* β-potassium chromate(VI): r²SCAN volume per atom 16.5 Å³ per atom; vs experimental value: volume 16.84 Å³/atom (diffraction)
* Bi2TeSeI2 (space group Pm): r2SCAN+rVV10 volume per atom 37.3 Å³ per atom
* Ga6CuSb7Te8Cl24 (space group P-1): r2SCAN+rVV10 volume per atom 30.0 Å³ per atom
* Ta2TiS6 (space group C2/m): r2SCAN+rVV10 volume per atom 19.9 Å³ per atom
* YScO3 (space group Ia-3), random mixed crystal: r²SCAN volume per atom 13.4 Å³ per atom
* HfNAt (space group Pmmn): r2SCAN+rVV10 volume per atom 24.8 Å³ per atom
* kilchoanite (tricalcium disilicate): r²SCAN volume per atom 13.3 Å³ per atom; vs experimental value: volume 13.35 Å³/atom (diffraction)
* Sc6Se5S (space group C2/m): r²SCAN volume per atom 20.1 Å³ per atom